DFT results

ZrRu2Sn (Fm-3m) (+1% biaxial strain in the (001) plane) was studied in r²SCAN (remark: without LO-TO splitting), where its highest phonon wavenumber at q = 0 (without LO–TO splitting) equals 215 cm^-1.

NiAu3 (P4/mmm) (-4.5% biaxial strain parallel to (001)) was studied in MACE-MPA-0 (machine-learned potential), where its E(ε) − E(0) equals 18.98 meV/atom and its average in-plane stress (σxx + σyy)/2 (tensile > 0) equals -5.159 GPa.

hexagonal delafossite ScCuO2 was studied in sX-LDA, where its computed bandgap equals 4.16 eV. As measured, ScCuO2 (phase not stated) has an optical gap of 3.3 eV.

Within r²SCAN, 2H-YCuO2 (-1% biaxial strain parallel to (0001)) is found to have an a-axis lattice constant of 3.498 angstrom, a unit-cell edge length c of 11.40 angstrom, a calculated density of 5.070 g cm⁻³, an average nearest-neighbor distance of 1.925 angstrom, a shortest O–neighbor distance in the first coordination shell of 1.810 angstrom and a first-shell O bond distance (max.) of 1.810 angstrom. In experiments on unstrained YCuO2 (P63/mmc), a = 3.522, c = 11.42 Å (powder).

NbRhGe (F-43m) (+1.5% uniaxial deformation along [110]) was studied in LDA, where its E(ε) − E(0) equals 2.510 meV/atom and its uniaxial stress (tension positive) equals 3.268 GPa.

Within GGA-PBEsol, Ga2Al3As4P (R3m) is found to have a bulk modulus of 74 GPa.

Within r²SCAN, Nb8Hf (I4/mmm) (using the Nb8V cell parameters) is found to have a mean density of states in a window of roughly ±0.2 eV centred on EF of 1.363 states/eV per atom.

ErSi2 (I41/amd) was studied in GGA-PBEsol, where its magnetization M equals 0.75 Bohr magnetons per atom.

Within GGA-PBEsol, TaPt (P4/nmm) (-1.5% biaxial strain in the (100) plane) is found to have an average volume per atom of 16.3 A^3/atom.

Within r²SCAN, Sc3SiC (Pm-3m) is found to have a mean density of states in a window of roughly ±0.2 eV centred on EF of 0.445 states/eV per atom.

Within PET-OMAD-S (machine-learned potential), ordered K2PtSTe0.5Se0.5 (Cm) is found to have a ΔEf of -0.88 eV atom⁻¹.

Within r2SCAN+D3(BJ), HfSn2Te6 (P-3m1) (remark: without LO-TO splitting) is found to have a highest phonon wavenumber at q = 0 (without LO–TO splitting) of 195 cm^-1.

ZnV2Te4 (C2/m) was studied in GGA-PBEsol, where its average volume per atom equals 23.4 A^3/atom.

B20 NiSi (-1.2% uniaxial deformation along [111]) was studied in LDA, where its average volume per atom equals 10.8 A^3/atom. In experiments on unstrained NiSi (Pnma), the volume is 12.15 Å³/atom (diffraction).

RuO2 (P42/mnm) (+1.5% biaxial strain parallel to (110)) was studied in r²SCAN, where its a-axis lattice constant equals 4.498 angstrom, its unit-cell edge length c equals 3.153 angstrom, its calculated density equals 6.929 g cm⁻³, its average nearest-neighbor distance equals 1.947 angstrom, its shortest O–neighbor distance in the first coordination shell equals 1.929 angstrom and its first-shell O bond distance (max.) equals 2.012 angstrom. As measured, unstrained RuO2 (rutile, P42/mnm) has a = 4.492, c = 3.107 Å (Guinier X-ray diffraction). As measured, unstrained RuO2 (tetragonal, P42/mnm) has a density of 6970 kg/m³ (298 K).

Within rVV10, NbF4 (I4/mmm) (+2% uniaxial strain along [100]) is found to have a mean density of states in a window of roughly ±0.2 eV centred on EF of 0.617 states/eV per atom, an E(ε) − E(0) of 4.134 meV/atom and a uniaxial stress (tension positive) of 4.937 GPa.